Simulation summary

Cd3ZnTe2S2 in Pmm2 was studied in HSE, where its E_f equals -0.67 eV per atom.
Ba2TlTaO6 in Fm-3m was studied in LAK, where its atomic volume equals 15.4 Å³/atom.
Within GGA-PBEsol, tetragonal hafnium oxide is found to have an atomic volume of 10.8 Å³/atom. When HfO2 (P21/c) is measured, the volume is 11.53 Å³/atom (diffraction).
Within PET-MAD-S 1.6 (machine-learned potential), KAu2P2 in I4/mmm is found to have an E_f of -0.20 eV per atom.
Within r²SCAN, ZrS in P4/nmm (-1.6% biaxial strain in the (110) plane) is found to have a DOS near E_F (about ±0.2 eV) of 0.631 states/eV per atom, an E_strain of 9.310 meV atom⁻¹ and a ⟨σ_∥⟩ (tension positive) of -5.413 GPa.
Mg4N2Se in Cmcm was studied in HSE, where its calculated electronic band gap equals 1.84 eV.
Within DD-RSH-CAM, gamma-nitrogen (at a pressure of 2 GPa) is found to have a calculated electronic band gap of 13.24 eV. Measurements on N2 (Pa-3) find an optical gap of 8.5 eV (film, 6 K, VUV absorption).
Mg2CdZn2Te5 in Imm2 was studied in PET-OMat-S (machine-learned potential), where its atomic volume equals 32.9 Å³/atom.
Mg3Ga2O6 in R3m ((0001) plane strained biaxially by -1.6%) was studied in GW (G₀W₀@HSE06), where its calculated electronic band gap equals 5.36 eV.
NaInF2Cl2 in P4/mmm was studied in HSE06+BSE, where its binding energy of the first direct exciton equals 0.847 eV, its reflectance at 589 nm equals 7.461 % and its refractive index n (λ = 589 nm) equals 1.752.
Sr3PbO4 in Amm2 (+3% biaxial strain in the (100) plane) was studied in GGA-PBEsol, where its lowest ω_opt(Γ) (< 0 if imaginary) equals -48.54 cm^-1, its ε_∞ (isotropic average) equals 5.383 and its n_∞ (orientational average) equals 2.320.
Within r²SCAN, ScInO3 in P63/mmc (remark: without LO-TO splitting) is found to have a highest optical phonon frequency at Γ of 648 cm^-1.